[HSEsol] monoclinic Ni5CuSc5Mg [Cm, #8]: calculated energy band gap = 0.0 eV
[LDA] monoclinic SnCdGe2O6(001) slab [C2/c, #15], 7.9 Å thick layer: calculated energy band gap = 1.5 eV
[HSE06] tetragonal Ru2PrP2 [I4/mmm, #139]: calculated energy band gap = 0.0 eV
[HSE06] hexagonal BiInSc4N2(11-20) slab [P-6m2, #187], 8.2 Å thick layer: calculated energy band gap = 0.0 eV
[HSEsol] tetragonal PtRu(110) slab [P4/nmm, #129], 3.8 Å thick layer: calculated energy band gap = 0.0 eV
[HSE06] monoclinic Zn5Cu4Ba2(100) slab [C2/m, #12], 10.2 Å thick layer: calculated energy band gap = 0.0 eV
[TASK] orthorhombic Sb2OS2 [Cmc21, #36]: calculated energy band gap = 1.1 eV
[MS0] RbSnCl3 [Amm2], (010) surface, 15.2 Å film (remark: doubtful: the cells may differ in a second way, such as a distortion that only some of them made, so their differences needn't come from the stated change): calculated energy band gap = 2.5 eV
[HISS] tetragonal MgCaSb(100) slab [I4/mmm, #139], 4.4 Å thick layer: calculated energy band gap = 0.6 eV
[PBEsol] monoclinic Mo2ZrO8 [C2/m, #12]: calculated energy band gap = 2.8 eV
[LDA+U] triclinic FeAuF6 [P-1, #2]: calculated energy band gap = 0.5 eV
[LDA] rhombohedral ZrSe2 [R-3m, #166], two-dimensional structure, 2-layer stack: calculated energy band gap = 0.3 eV [experiment: ZrSe2 (P-3m1): band gap 1.1 eV (film, doped, 1 layer, 300 K, ARPES)]
[HSE06] monoclinic ZnNiRh4(100) slab [C2/m, #12], 13.0 Å thick layer: calculated energy band gap = 0.0 eV
[HSE12s] monoclinic Cu3Ag2F8 [C2/m, #12]: calculated energy band gap = 4.2 eV
[HSE06] rhombohedral ErKTe2(11-20) slab [R-3m, #166], 4.4 Å thick layer: calculated energy band gap = 2.9 eV
[HISS] MgLa2Zn [P4/mmm], (110) surface, 10.7 Å film: calculated energy band gap = 0.0 eV
[HSEsol] monoclinic Al2Zn4AgCuSe8 [Cm, #8]: calculated energy band gap = 1.1 eV
[HSE06] monoclinic AuCsTe2Se(001) slab [C2/c, #15], 11.4 Å thick layer: calculated energy band gap = 1.7 eV
[HSE06] NaCdAs [F-43m], (110) surface, 18.4 Å film: calculated energy band gap = 0.6 eV
[mBEEF] tetragonal Ir2RuZr [P4/mmm, #123]: calculated energy band gap = 0.0 eV
[PBEsol] tetragonal FeMn2V3(110) slab [P4/mmm, #123], 8.0 Å thick layer: calculated energy band gap = 0.0 eV
[HSE06] gamma-MnSe(10-10) slab, 14.3 Å thick layer (remark: not the ground state): calculated energy band gap = 1.9 eV [experiment: MnSe (P63mc): band gap 3.5 eV (nanostructure, optical gap)]
[HSE06] HfW3Pd4Si4 [Pm]: calculated energy band gap = 0.0 eV
[HSE06] triclinic PdSeI2(010) slab [P-1, #2], 12.8 Å thick layer: calculated energy band gap = 0.3 eV